Calculated properties

crystal, symmetry, case, method, remark, result, experimental value
FePbSi, Ima2, -, MACE-MPA-0 (machine-learned potential), not the ground state, bulk modulus 89 GPa, -
Al3GaIr2Zr2, Cm, +2% biaxial strain parallel to (010), GGA-PBEsol, -, "near-Fermi-level density of states (DOS, window half-width ≈ 0.2 eV) 0.452 states/eV per atom; total energy per atom referenced to zero strain 7.699 meV/atom; half-trace of the in-plane stress tensor (compression negative) 3.478 GPa", -
In3KP2Te2, P-4m2, -, GGA-PBEsol, -, atomic volume 32.8 Å3/atom, -
AlBiF6, R-3, -, GGA-PBEsol, -, energy at which optical absorption first reaches 10 per micrometre 5.719 eV; R at 589 nm 6.039 %; 589 nm refractive index 1.652; k at 589 nm 0.000; 193 nm refractive index 2.453, -
CoMoPt2, Cmcm, -, GGA-PBEsol, -, E_form -0.21 eV/atom, -
FeInLa2, P4/mmm, -, PET-OMat-S (machine-learned potential), doubtful: it relaxed to a cell whose proportions differ from the given one's by over 8%, C11 65.13 GPa; C12 23.71 GPa; C13 26.59 GPa; C33 56.70 GPa; C44 -13.13 GPa, -
S2Se6Sn3V, P2/m, -, r2SCAN+rVV10, -, E_form -0.53 eV/atom, -
bismuth monosulfide, P-3m1, "[1-100], [0001] shear strain component = +1.2%", rev-vdW-DF2, doubtful, "near-Fermi-level density of states (DOS, window half-width ≈ 0.4 eV) 0.162 states/eV per atom", -
AsS2Sb2, C2/m, +3% biaxial strain parallel to (100), LDA, -, total energy per atom referenced to zero strain 10.71 meV/atom; half-trace of the in-plane stress tensor (compression negative) 2.483 GPa, -
AgAuLa2O4, P-1, uniaxial strain ∥ [010]: +2%, PET-MAD-S 1.6 (machine-learned potential), -, atomic volume 18.4 Å3/atom, -
ClGaSe, Pmmn, -, LDA, doubtful: it includes the strain energy of another functional's geometry, E_form -0.76 eV/atom, -
AuPdSb2Yb2, P-4m2, -, HSEsol, -, calculated VBM–CBM gap 0.00 eV, -
lead(II) oxide, Amm2, -, r²SCAN, -, atomic volume 25.3 Å3/atom, "PbO (P4/nmm): volume 19.65 Å³/atom (30 K, diffraction)"
lithium aluminum selenide, I-42d, -, AM05, -, E_form -1.08 eV/atom, -
La2LuMg3N3O3, C2/m, -, r²SCAN, doubtful, directionally averaged hole effective mass (harmonic mean) 0.920 m₀, -
CTaTi2, P6_3/mmc, -, GGA-PBEsol, -, atomic volume 13.9 Å3/atom, -
CoMoRu3Ti3, P4mm, "+3% biaxial strain parallel to (100), zero out-of-plane strain", GGA-PBEsol, -, mean NN distance 2.653 Å; shortest Ru nearest-neighbour distance 2.659 Å; largest Ru–ligand distance in the first coordination shell 3.299 Å, -
AsLaPt2, I-42d, -, HSE06, -, E_form -0.98 eV/atom, -
PdPt5S12, C2/m, -, vdW-DF-C09, -, calculated VBM–CBM gap 0.64 eV, -
GeRu, P6_3/mmc, atoms initially in the NiAs-type arrangement, MS2, -, atomic volume 15.1 Å3/atom, -
Cd5HgS3Te3, Cm, -1.6% biaxial strain parallel to (001), HSE06, -, atomic volume 29.8 Å3/atom, -
Ge2SeTe, Cm, -, EV93, doubtful, CBM effective mass 0.22 m₀, -
Tl2VI5Br, I4mm, -, PBEsol+DMFT, -, largest long-lived d-shell local moment in the paramagnetic state 1.349 μ_B; maximum short-time (τ = 0) d-shell moment 1.982 μ_B; quasiparticle mass enhancement factor m*/m_b 2.900, -
Au2BaS3SeSi, P1, -, SCAN, doubtful: it includes the strain energy of another functional's geometry, E_form -0.97 eV/atom, -
OSc2Zn, R-3m, -, r²SCAN, -, "near-Fermi-level density of states (DOS, window half-width ≈ 0.2 eV) 0.541 states/eV per atom; average Fermi velocity 3.903 10⁵ m/s; arithmetic mean of the Voigt and Reuss shear moduli 68.91 GPa; aggregate Young's modulus Y (VRH) 170.9 GPa; C11 206.1 GPa; C12 55.97 GPa", -
Ba4CuO5, I4/m, -, GGA-PBEsol, -, atomic volume 18.4 Å3/atom, -
Co2CuNi2Ru2, Pm, -, r²SCAN, -, net magnetization 0.96 μB/atom, -
AcBi2HgLi2, P-3m1, -, r²SCAN, -, "near-Fermi-level density of states (DOS, window half-width ≈ 0.2 eV) 0.383 states/eV per atom", -
GeO4Ti, Cmmm, in the SnGeO4 lattice, PBEsol0, -, calculated VBM–CBM gap 3.06 eV, -
SSbSc2, R-3m, -, r²SCAN, -, "near-Fermi-level density of states (DOS, window half-width ≈ 0.2 eV) 0.460 states/eV per atom; average Fermi velocity 4.779 10⁵ m/s; arithmetic mean of the Voigt and Reuss shear moduli 52.92 GPa; aggregate Young's modulus Y (VRH) 131.0 GPa; C11 142.5 GPa; C12 39.68 GPa", -
Cu2In2Mg3, R-3m, -, GGA-PBEsol, -, E_form -0.07 eV/atom, -
Cs2UO4, I4/mmm, -, GAM, -, calculated VBM–CBM gap 1.48 eV, -